Formula, Symmetry, System, Theory, Result, lab value
rhombohedral Sn2GeSi5, #160, +2% biaxial (100) strain at constant perpendicular cell length, DFT (PBE), "energy relative to the unstrained cell 9.523 meV/atom; mean in-plane stress, positive in tension 2.960 GPa", -
rhombohedral Gd2Ti6Fe8Ge3, #166, -, PBE+U, formation energy -0.2 eV/atom, -
orthorhombic disilicon dinitride oxide (Si2N2O), #36, uniaxially strained by +2% along [100], DFT (PBE), longest distance from O to its first shell of neighbours 1.650 Å; mean transverse strain -0.471 %, -
rock-salt lanthanum arsenide, -, uniaxially strained by +1.5% along [110], optB88-vdW, volume 30 Å³/atom, unstrained LaAs (Fm-3m): volume 28.72 Å³/atom (diffraction)